crystal & symmetry & method & volume [Å³ per atom] & experiment \\
\hline
TiV$_{2}$O$_{6}$ & Cm & r2SCAN+U & 10.9 & - \\
ScAl$_{3}$C$_{3}$ & P6$_{3}$/mmc & r2SCAN+rVV10 & 11.5 & volume 11.68 Å³/atom (diffraction) \\
GaAlSiO$_{4}$ & Pna2$_{1}$ & DFT-r2SCAN & 14.4 & - \\
HgGa$_{4}$As$_{4}$Te & P1 & r2SCAN+rVV10 & 24.6 & - \\
ordered Sn$_{0.5}$Ge$_{0.5}$Te & Cm & r2SCAN+rVV10 & 29.5 & - \\
SbTe & P-3m1 & rev-vdW-DF2 & 32.4 & - \\
AuTa$_{3}$O$_{8}$ & P-1 & DFT-r2SCAN & 14.1 & - \\
PdPtCu6 & Fm-3m & DFT-r2SCAN & 12.4 & - \\